Simulation summary

formula; space group; method; remark; total magnetic moment per atom [Bohr magnetons per atom]; measured
PtSbSe; P213; r²SCAN+rVV10; -; 0.0; -
W2CdCaO8; I-4; DFT-HSE06; -; 0.0; -
Al4CoFe2; I4/mmm; DFT-r2SCAN; -; 0.3; -
ZnZr3C; Pm-3m; DFT-r2SCAN; -; 0.0; -
InPb2I5; I4/mcm; r²SCAN+rVV10; -; 0.0; -
TiSc2O5; Pnma; DFT-r2SCAN; -; 0.0; -
orthorhombic ZnSnN2; Pna21; DFT-r2SCAN; -; 0.0; -
V4TaHf; F-43m; DFT-r2SCAN; the magnetic order is undecided; 0.3; -
Ga3MnMg2; Cmcm; DFT-r2SCAN; -; 0.0; -
Ir2AlO6; P321; DFT-r2SCAN; the magnetic order is undecided; 0.2; -
InTlS2-II; R-3m; r²SCAN+rVV10; -; 0.0; -
InS; I4/mmm; HSEsol; -; 0.0; -
quaternary Heusler SnRhCoMn; F-43m; DFT-r2SCAN; -; 1.3; saturation moment per atom = 1.208 μB (5 K, SQUID magnetometry)
HgCsSbSe3; Cmc2_1; HSEsol; -; 0.0; -
Mo7NbF48; Immm; HSE06+D3; the magnetic order is undecided; 0.0; -
Zn3SeS2; Cc; r²SCAN+rVV10; -; 0.0; -
BiSb3Se6; P2_1/m; DFT-r2SCAN; -; 0.0; -
Nb4CuSe8; P6_3/mmc; r²SCAN+rVV10; -; 0.0; -
Nb4PtCo2Se12; C2/m; r²SCAN+rVV10; -; 0.0; -
Cd4TeSe3; Pmm2; r²SCAN+rVV10; -; 0.0; -
FeHg12Mg3Se16; I-43m; r²SCAN+rVV10; the magnetic order is undecided; 0.0; -
PrAsO4; I4_1/a; DFT-r2SCAN; 4f moments left out; 0.0; -
CaV4O6; P21/m; r²SCAN+U; -; 0.0; -
VZrN; P4/nmm; DFT-r2SCAN; -; 0.0; -
Ag3Ca4Li; Pmm2; DFT-PBEsol; -; 0.0; -
CdSrO2; P4/mmm; DFT-r2SCAN; -; 0.0; -
MgKSb; P4/nmm; DFT-r2SCAN; -; 0.0; -
Ti5CaBa4O15; P4/mmm; DFT-r2SCAN; -; 0.0; -
Y2Al; Pnma; DFT-r2SCAN; -; 0.0; -
CuLa2Te4; P2_1; r²SCAN+rVV10; -; 0.0; -
Mg2ZnTeS2; Cmc21; DFT-HSE06; -; 0.0; -
AlHg8Mg7O16; C2/m; r²SCANh; -; 0.0; -